{"compound": "monoclinic TiSeS4", "space_group": "P2/m", "method": "PBEsol+DMFT", "highest long-lived on-site d-electron moment in the paramagnetic (PM) phase [Bohr magnetons]": 0.053, "largest instantaneous d-shell magnetic moment [Bohr magnetons]": 1.450}
{"compound": "orthorhombic SnIn2MgAs4", "space_group": "Aem2", "method": "CAM-B3LYP", "computed bandgap energy [eV]": 3.02}
{"compound": "Li3AgI4", "space_group": "Pc", "method": "PBEsol", "ΔEf [eV/atom]": -1.12}
{"compound": "trigonal AlIn2N2As", "space_group": "P3m1", "method": "r²SCAN", "density [g/cm3]": 5.775, "mean nearest-neighbor separation [angstrom]": 2.115, "unit-cell edge length a [angstrom]": 3.222, "cell length c [angstrom]": 23.00, "avg. NN distance at the N site (4 neighbors) [angstrom]": 2.038}
{"compound": "cubic Pd2HfMg", "space_group": "Fm-3m", "method": "PBEsol", "computed bandgap energy [eV]": 0.00}
{"compound": "triclinic C9H11NO3", "space_group": "P1", "method": "TASK", "electron effective mass [mₑ]": 2.79}
{"compound": "orthorhombic ZnGeP2 (zinc germanium diphosphide)", "space_group": "Pmn21", "method": "SevenNet-l3i5 (machine-learned potential)", "energy relative to the I-42d ordering [meV per atom]": 41.04}
{"compound": "orthorhombic FeLu3O6", "space_group": "Cmc21", "system": "on the lattice of La3FeO6", "method": "PBEsol", "maximum local spin moment [Bohr magnetons]": 3.825, "50th-percentile optical transition energy [eV]": 7.057}
{"compound": "tetragonal Cd2Zr", "space_group": "I41/amd", "system": "-0.75% biaxial strain in the (001) plane", "method": "PET-OMAD-S (machine-learned potential)", "strain energy [meV per atom]": 0.729, "mean biaxial stress (tension positive) [GPa]": -0.843}
{"compound": "cubic BiZr", "space_group": "P213", "method": "HSE12", "density of electronic states g(E) within roughly 0.2 eV on either side of the Fermi level [states/eV per atom]": 0.353, "modulus of rigidity (Hill average) [GPa]": 60.00, "Young's modulus (Voigt–Reuss–Hill average) [GPa]": 151.0, "elastic stiffness constant C11 [GPa]": 206.3, "elastic stiffness constant C12 [GPa]": 53.26, "elastic stiffness constant C44 [GPa]": 50.96}
{"compound": "rhombohedral AgPd2PtMg4", "space_group": "R-3m", "method": "SCAN", "density of electronic states g(E) within roughly 0.2 eV on either side of the Fermi level [states/eV per atom]": 0.349}
{"compound": "WAs", "space_group": "Cmcm", "system": "-1.5% biaxial strain in the (001) plane", "method": "SCAN", "density of electronic states g(E) within roughly 0.4 eV on either side of the Fermi level [states/eV per atom]": 0.552}
{"compound": "rhombohedral Au2PSe", "space_group": "R-3m", "method": "MS-B86bl", "density of electronic states g(E) within roughly 0.2 eV on either side of the Fermi level [states/eV per atom]": 0.467, "mean Fermi velocity ⟨vF⟩ [10⁵ m/s]": 8.169}
{"compound": "CsMg2Be2As3", "space_group": "Pmmm", "method": "SevenNet-l3i5 (machine-learned potential)", "average volume per atom [A^3/atom]": 23.6}
{"compound": "monoclinic CuAuRb2Te2", "space_group": "C2/m", "method": "HSE06", "computed bandgap energy [eV]": 2.28}
{"compound": "CuAu6In2", "space_group": "C2/m", "method": "OFR2", "density of electronic states g(E) within roughly 0.2 eV on either side of the Fermi level [states/eV per atom]": 0.296}
{"compound": "monoclinic PtCo2Ti3Si3", "space_group": "Cm", "method": "PET-OMat-S (machine-learned potential)", "modulus of rigidity (Hill average) [GPa]": 61.29, "Young's modulus (Voigt–Reuss–Hill average) [GPa]": 161.3, "Poisson's ratio (Hill)": 0.315, "vL (polycrystal) [km s⁻¹]": 5.837, "vt (polycrystal) [km s⁻¹]": 3.031, "Debye temperature ΘD from the average sound velocity [K]": 409.9}
{"compound": "TiVCr2N4", "space_group": "Pmm2", "system": "at 1.5 GPa", "method": "r²SCAN", "remark": "doubtful", "computed bandgap energy [eV]": 0.00}
{"compound": "cubic NbHfPb2O6", "space_group": "Fm-3m", "method": "WC", "density of electronic states g(E) within roughly 0.2 eV on either side of the Fermi level [states/eV per atom]": 0.427}
{"compound": "orthorhombic TlU2Se6", "space_group": "Immm", "system": "+3.6% biaxial strain in the (001) plane", "method": "OFR2", "computed bandgap energy [eV]": 0.00}
{"compound": "Pd7Cd", "space_group": "Fm-3m", "system": "+2.4% biaxial strain in the (110) plane", "method": "GFN1-xTB (tight binding)", "average volume per atom [A^3/atom]": 16.3}
{"compound": "rhombohedral ZnHg3STe3", "space_group": "R3m", "method": "r²SCAN", "remark": "doubtful: the gap is so narrow that the bands may be inverted", "electron effective mass [mₑ]": 0.04}
{"compound": "orthorhombic MoAs (molybdenum monoarsenide)", "space_group": "Cmcm", "system": "on the lattice of NbAs", "method": "r²SCAN", "Debye temperature ΘD from the average sound velocity [K]": 331.1}
{"compound": "rhombohedral In2B3P2Sb3", "space_group": "R3m", "method": "r²SCAN", "computed bandgap energy [eV]": 0.00}
{"compound": "monoclinic Al4Pt3CoNb4", "space_group": "Pm", "system": "-0.8% uniaxial strain along [010]", "method": "PET-OMAD-S (machine-learned potential)", "average volume per atom [A^3/atom]": 15.3}
{"compound": "rock-salt zirconium(III) nitride", "space_group": "Fm-3m", "method": "optB86b-vdW", "density of electronic states g(E) within roughly 0.2 eV on either side of the Fermi level [states/eV per atom]": 0.334, "mean Fermi velocity ⟨vF⟩ [10⁵ m/s]": 10.17}
{"compound": "rhombohedral AgLi3Cl4", "space_group": "R3m", "method": "PET-MAD-S 1.6+D3(BJ) (machine-learned potential)", "ΔEf [eV/atom]": -1.74}
{"compound": "rhombohedral TmCsS2", "space_group": "R-3m", "system": "-1% biaxial strain in the (0001) plane", "experiment": "unstrained TmCsS2 (R-3m): a = 4.022, c = 23.941 Å", "method": "PBEsol", "unit-cell edge length a [angstrom]": 3.984, "cell length c [angstrom]": 23.75, "density [g/cm3]": 5.585, "mean nearest-neighbor separation [angstrom]": 2.886, "minimum distance from Cs to its nearest neighbors [angstrom]": 3.417, "longest Cs–neighbour distance in the first coordination sphere [angstrom]": 3.417}
{"compound": "Pt3CuNiAl3", "space_group": "I4mm", "method": "EAM (force field)", "remark": "doubtful: it relaxed to a cell whose proportions differ from the given one's by over 8%", "average volume per atom [A^3/atom]": 14.3}
{"compound": "tetragonal GaNi2Ti", "space_group": "P4/mmm", "method": "HSE06", "remark": "without LO-TO splitting", "maximum zone-center phonon frequency (no LO-TO splitting) [1/cm]": 295}
{"compound": "orthorhombic Cu10Ni5Ti", "space_group": "Cmmm", "method": "PBEsol", "density of electronic states g(E) within roughly 0.4 eV on either side of the Fermi level [states/eV per atom]": 0.719}
{"compound": "tetragonal Ga2Rh4CrAl", "space_group": "P4/mmm", "method": "HISS", "computed bandgap energy [eV]": 0.00}